Computed values

According to DFT-PBEsol, TaPt [Cmcm] has a calculated band gap of 0.00 eV. In the lab, TaPt (phase not stated) shows a band gap of 0 eV (a metal, no gap).

According to hybrid DFT (HSE06), ScKSe₂ [R3̄m, #166] has a calculated band gap of 2.35 eV.

At the hybrid DFT (HSE06) level, LaNiAl [C2/m] shows a calculated band gap of 0.00 eV. When LaNiAl (phase not stated) is measured, the band gap is 0 eV (a metal, no gap).

According to r2SCAN+SOC, W₂Nb₂CN₃ [Pmm2, #25] (on the lattice of V2W2CN3) has a calculated band gap of 0.00 eV.

According to RS-DDH, Tl₂HSBr [P2₁/m, #11] (-1% uniaxial strain along [100]) has a calculated band gap of 2.68 eV.

According to DFT (r2SCAN), YScIn2N4 [R-3m] has a calculated band gap of 2.37 eV.

According to hybrid DFT (HSE06), AuBe₂ [Fd3̄m, #227] has a calculated band gap of 0.00 eV.

According to DD-r2SCANH, Cs2AuBr [Cmcm] has a calculated band gap of 1.88 eV.

At the r2SCANh level, In2GaP3 [I-4m2] (at 4 GPa) shows a calculated band gap of 2.02 eV.

At the r2SCAN+SOC level, Nb₂TaGe₆ [C222, #21] shows a calculated band gap of 0.00 eV.

According to hybrid DFT (HSE06), LaSrAsS [R3m, #160] has a calculated band gap of 1.31 eV.

At the HSE06+D3(BJ) level, Mo₂W₂S₇Se [P3m1, #156] shows a calculated band gap of 1.08 eV.

According to hybrid DFT (HSE06), Ti₂NP [P6₃/mmc, #194] has a calculated band gap of 0.00 eV.

According to hybrid DFT (HSE06), CdGa2Se4 [P-42m] (on the lattice of MgGa2Se4) has a calculated band gap of 2.03 eV. In experiments on unstrained CdGa2Se4 (defect chalcopyrite, I-4), the band gap is 2.43 eV (298 K).

At the RS-DDH level, GdCsO₂ [P6₃/mmc, #194] shows a calculated band gap of 4.49 eV.

At the DFT (LDA) level, hcp Al [P6₃/mmc, #194] (+1.6% uniaxial strain along [0001]) shows a calculated band gap of 0.00 eV. In the lab, unstrained Al (phase not stated) shows a band gap of 0 eV (a metal, no gap).

According to DD-RSH-CAM, α-N [Pa3̄, #205] has a calculated band gap of 15.33 eV. Experiment gives N2 (Pa-3) an optical gap of 8.5 eV (film, 6 K, VUV absorption).

According to LAK, A15 IrV₃ [Pm3̄n, #223] has a calculated band gap of 0.00 eV. When IrV3 (Pm-3n) is measured, the band gap is 0 eV (A15, a metal, no gap).

According to hybrid DFT (HSE06), Mo₂Ta₃Nb₄ [P3̄m1, #164] has a calculated band gap of 0.00 eV.

At the HSE12 level, TeO₂ [C2, #5] shows a calculated band gap of 4.24 eV. In the lab, TeO2 (amorphous) shows an optical gap of 3.79 eV (bulk glass).

At the M08-HX level, KZn2GaSe4 [I-4] shows a calculated band gap of 3.93 eV.

According to mBJ, C₂INO [P1̄, #2] (at 4 GPa) has a calculated band gap of 2.08 eV.

At the mBEEF level, NiLaBN [P4/nmm, #129] shows a calculated band gap of 0.00 eV. In the lab, it shows a band gap of 0 eV (a metal, no gap).

At the DFT (r2SCAN) level, SrCuGe2Si [I4mm] shows a calculated band gap of 0.00 eV.

At the optB86b-vdW level, HfSiC₂ [Pmn2₁, #31] shows a calculated band gap of 0.00 eV.

At the PBEsol0 level, YScO₃ [R3̄, #148] shows a calculated band gap of 6.90 eV. As measured, YScO3 (amorphous) has a band gap of 6.0 eV (film).

According to DD-r2SCANH, Zn₂CdMgS₄ [P4̄2m, #111] (+1% biaxial strain in the (001) plane) has a calculated band gap of 3.75 eV.

At the HISS level, AuPd₃ [I4/mmm, #139] (at 8 GPa) (remark: doubtful: it relaxed to a cell whose proportions differ from the given one's by over 8%) shows a calculated band gap of 0.00 eV.

According to hybrid DFT (HSE06), InNbO4 [P2/c] has a calculated band gap of 4.87 eV.

At the GW (G0W0 from HSE06) level, NbTaCaO₆ [Cm, #8] shows a calculated band gap of 6.40 eV.

According to HSEsol+SOC, B19 IrMo has a calculated band gap of 0.00 eV. Measurements on it find a band gap of 0 eV (a metal, no gap).

At the DSH level, BaMgZrSe4 [P4/nbm] (+1.6% biaxial strain in the (001) plane) shows a calculated band gap of 4.17 eV.